Simulation summary

Formula	Space group	System	measured	Method	Remark	Result
hafnium tin sulfide HfSnS4	P3m1, trigonal	+1.5% axial strain in the [1-100] direction	-	HSE06+D3	-	computed min. direct gap 2.677 eV; total energy per atom referenced to zero strain 2.006 meV per atom; longitudinal stress in uniaxial tension (+) or compression (−) 1.906 GPa
rubidium lithium cadmium oxide RbLiCd3O4	Cm, monoclinic	+0.5% axial strain in the [010] direction	-	mTASK	-	computed min. direct gap 2.237 eV
alpha-V2O5	-	-0.5% isotropic strain within the (001) plane	unstrained V2O5 (Pmmn): smallest direct gap 2.3 eV (powder, diffuse reflectance)	optB88-vdW	-	computed min. direct gap 2.116 eV
Rb2HfBr6	I4/m	-	-	GW (G₀W₀@HSE06)	-	computed min. direct gap 5.843 eV
AsSeBr	R3m, rhombohedral	fixed SbSeBr cell	-	rev-vdW-DF2	-	computed min. direct gap 1.132 eV
ruthenium germanide RuGe2	C2/m, monoclinic	-1% axial strain in the [100] direction	-	DFT-HSE06	doubtful	computed min. direct gap 0.538 eV
ilmenite-type SnZnO3	-	+3% (0001) biaxial strain, out-of-plane dimension fixed	unstrained SnZnO3 (R-3): optical gap 3.7 eV (at an unstated temperature, by optical absorption)	DFT-r2SCAN	-	computed min. direct gap 1.935 eV
AlB3N4	Cm	+1.6% uniaxial strain along [100], other dimensions held	-	DFT-HSE06	-	computed min. direct gap 4.402 eV